Simulation summary

Task: estimate the GW (G₀W₀@PBE) result for W$_{2}$S$_{3}$Se (P3m1).
Answer: calculated E$_{g}$ 1.2 eV

Task: estimate the WC result for LaGe (Pnma).
Answer: calculated E$_{g}$ 0.0 eV
Experiment gives it a band gap of 0 eV (a metal, no gap).

Task: estimate the SevenNet-0 (machine-learned potential) result for HfZrMoN$_{3}$ (P3m1).
Answer: wavenumber of the lowest-lying optical phonon at the Brillouin zone centre (negative if imaginary) 23.10 cm⁻¹

Q: What does optB88-vdW give for Zr$_{3}$Se$_{4}$Te$_{2}$ (P3m1)?
A: The E$_{f}$ is -1.3 eV atom⁻¹.

Q: What does r2SCAN meta-GGA give for LaIrP (I41md) (-2.25% biaxial strain in the (110) plane, other dimensions held)?
A: The average DOS within approximately ±0.2 eV of the Fermi level is 0.601 states/eV per atom, the strain-induced change in total energy is 22.64 meV atom⁻¹ and the half-trace of the in-plane stress tensor (compression negative) is -8.207 GPa.

Q: What does DFT (PBE) give for TiSiC2 (P3m1) (remark: without LO-TO splitting)?
A: The maximum zone-center phonon frequency (no LO-TO splitting) is 791 cm⁻¹.

Task: estimate the DFT (PBEsol) result for Sn$_{5}$C$_{7}$Si$_{4}$ (P3m1).
Answer: mass per unit volume 5.598 g/cm^3, mean nearest-neighbour (NN) spacing 2.029 Å, lattice constant a 2.982 Å, lattice parameter c 30.44 Å and average C-site bond length (4 nearest neighbors) 1.918 Å

Q: What does DFT (PBE) give for TaNb$_{3}$P$_{4}$ (P1)?
A: The V/N is 16 Å³ per atom.

Q: What does DFT (PBEsol) give for MgZn3O4 (Amm2) (remark: doubtful)?
A: The total (electronic + ionic) dielectric constant is 8.

Q: What does DFT-LDA give for scandium orthotantalate (P-4m2) (at a pressure of 10 GPa)?
A: The lattice constant a is 3.425 Å, the lattice parameter c is 4.975 Å, the mass per unit volume is 8.249 g/cm^3, the mean nearest-neighbour (NN) spacing is 2.000 Å and the shortest Ta nearest-neighbor distance is 1.971 Å.

Q: What does DFT (PBE) give for SrScCuS3 (Cmcm)?
A: The V/N is 20 Å³ per atom.

Task: estimate the GFN1-xTB (tight binding) result for SnSi$_{6}$C$_{7}$ (R3m) (uniaxial strain ε = -1.5% along [0001]).
Answer: direction-averaged hole mass m$_{h}$ (harmonic mean) 1.824 m_0

Q: What does DFT (PBEsol) give for InGaP2 (P-4m2) (on the lattice of InGaAs2)?
A: The wavenumber of the lowest-lying optical phonon at the Brillouin zone centre (negative if imaginary) is 85.04 cm⁻¹.

Q: What does HSE06@PBE give for paraelectric LiNbO3 (R-3c) (at 3 GPa)?
A: The calculated E$_{g}$ is 4.6 eV.
Measurements on LiNbO3 (R3c) at ambient pressure find a band gap of 4.0 eV (approximate value).

Q: What does r2SCAN meta-GGA give for MgZnO2 (R3m) (-1.2% biaxial strain in the (0001) plane)?
A: The total (electronic + ionic) dielectric constant is 7.

Task: estimate the DFT (PBE) result for Na2LiF3 (P-3m1) (+1% biaxial strain in the (0001) plane).
Answer: lattice constant a 3.203 Å, lattice parameter c 7.801 Å, mass per unit volume 2.634 g/cm^3, mean nearest-neighbour (NN) spacing 2.238 Å, shortest bond length from F to its first coordination sphere 2.164 Å and maximum first-shell bond length around fluorine 2.312 Å